First-principles data

formula  symmetry  system  method  remark  result  experiment
InNbO4  P2/c  -  SCAN  -  volume 12.0 Å³ per atom  volume 11.96 Å³/atom (diffraction)
chalcopyrite ZnSnAs2  -  -  r2SCAN+D4  -  volume 25.0 Å³ per atom  volume 25.04 Å³/atom (diffraction)
Ba3Ho2P4S16  Pbcn  -  rev-vdW-DF2  4f levels left out  theoretical least direct gap 2.25 eV  -
wolframite-type MgWO4  P2/c  -  RPBE  -  theoretical least direct gap 3.39 eV  band gap 4.06 eV (wolframite, monoclinic)
AlB2-type MgB2  -  -  LAK  -  bulk modulus 158 GPa  bulk modulus 155 GPa (hexagonal MgB2 (AlB2 type), powder, 300 K, synchrotron x-ray diffraction in diamond anvil cell)
orthorhombic CrOCl  Pmmn  -  optB86b-vdW  in its own antiferromagnetic order  net magnetic moment 0.00 μB per atom  -
monoclinic Cs2ZnGe3S8  P21/c  geometry: r2SCAN-rVV10  HISS  it relaxed far from the starting structure  theoretical least direct gap 3.74 eV  -
kyawthuite (BiSbO4)  C2/c  -  revPBE+D3  -  highest phonon at Γ with LO-TO splitting 727 cm⁻¹  -
AgI  F-43m  -  r2SCANh  -  volume 35.8 Å³ per atom  volume 34.31 Å³/atom (diffraction)
CsCl-type RuAl  -  -  BLYP  -  lattice constant a 3.037 Å  a = 2.992 Å (quoted from Fleischer et al.)
monoclinic CaTe2O5  P21/c  -  r2SCAN  -  static dielectric constant 12.6  CaTe2O5 (phase not stated): static permittivity 19.3 (ceramic, at 10 GHz)
orthorhombic Bi2I4O13  P212121  -  rVV10  -  theoretical band gap 2.74 eV  -
monoclinic NaNiO2  -  -  PBE+U  -  isotropic shear modulus 62.3 GPa; isotropic Young's modulus 153 GPa; isotropic Poisson's ratio 0.229; elastic constant C11 158 GPa; elastic constant C12 59.9 GPa; elastic constant C13 44.9 GPa  -
monoclinic K2WO4  C2/m  -  optB88-vdW  -  volume 18.2 Å³ per atom  volume 18.36 Å³/atom (diffraction)
scheelite-type BaMoO4  -  with r2SCAN cell and atomic positions  PBEsol with ACBN0's U's  -  theoretical band gap 4.91 eV  optical gap 4.3 eV (scheelite, powder, solid-state synthesis at 900 C, crystallite size 154 nm, UV-Vis absorption)
BaTm2ZnO5  Pnma  on the r2SCAN+D4 structure  r2SCAN  of the electrons alone, at long wavelengths  refractive index 2.04; birefringence 0.0172  -